Simulation summary

crystal  space group  system  measured  functional  result
trigonal InGaBP3  P3m1, #156  (0001) in-plane biaxial strain of -0.5%  -  GGA-PBEsol  calculated smallest direct gap 0.240 eV
zinc blende gallium(III) phosphide  -  -  band gap 2.24 eV (sphalerite, 298 K)  HISS  calculated band gap 2.55 eV
tetragonal Sc2PtAg  P4/mmm, #123  -  -  r²SCAN  D_calc 8.708 g/cm³; average nearest-neighbor distance 2.874 angstrom; a 3.347 angstrom; unit cell dimension c 6.686 angstrom; average Sc-site bond length (14 nearest neighbors) 3.090 angstrom
full-Heusler ScPd2Sn  -  +3% uniaxial deformation along [001]  -  HSE03  N(E) within ~0.2 eV of EF 0.387 states/eV per atom; average Fermi velocity 6.058 10⁵ m/s
rhombohedral SrCa3N2F2  R-3m, #166  -  -  GGA-PBEsol  bulk elastic modulus 70 GPa
vacancy-ordered double perovskite rubidium hexachlorostannate  Fm-3m, #225  -1% uniaxial deformation along [001]  unstrained Rb2SnCl6 (Fm-3m): refractive index 1.665 (powder, at 589 nm, grain immersion in white light)  r²SCAN+D3(BJ)  frequency of the lowest Γ-point optical mode (negative values denote imaginary frequencies) 32.85 cm^-1; average high-frequency dielectric constant 2.822; long-wavelength index of refraction (isotropic average) 1.680; refractive index difference ne − no 0.000
hexagonal TaMoC2  P-6, #174  fixed TaNbC2 cell  -  SOGGA  N(E) within ~0.4 eV of EF 0.394 states/eV per atom
H5NBr2  Imm2  -  -  DD-PBE0  calculated band gap 7.40 eV